DFT results

Crystal & Symmetry & System & measured & Functional & Calculated band-gap energy [eV] \\
\hline
TiSSe & P-6m2 & - & - & DFT (LDA) & 0.00 \\
Al3NPAs & Imm2 & - & - & DFT-r2SCAN & 0.87 \\
CuSbS2 & Pnma & uniaxial [001] strain of +1% & unstrained CuSbS2 (Pnma): band gap = 1.4 eV (powder, diffuse reflectance) & GLLB-SC & 1.63 \\
Ta2LiKO6 & R32 & at 4.5 GPa & - & HSE06@PBE & 4.48 \\
double perovskite InNaCs2Cl6 & - & - & optical gap = 4.9 eV (powder, UV-vis absorption) & DFT-PBEsol & 2.85 \\
GaAlSb2 & P-4m2 & - & - & DFT-PBEsol & 0.42 \\
Al2GaYN4 & C2/m & uniaxial [100] strain of -1% & - & HSE06@PBE & 3.17 \\
1T-HfS2 & P-3m1 & - & band gap = 1.96 eV (1T octahedral layered) & HSEsol & 1.55 \\